formula	space group	experiment	method	result
TiBr4	#205	volume = 35.67 Å³/atom (diffraction)	optB88-vdW	mean atomic volume 34.3 Å3/atom
delafossite LaCuO2	R-3m	a = 3.83, c = 17.1 Å (diffraction)	revPBE	unit-cell edge length a 3.889 Å; cell parameter along the c axis 17.176 Å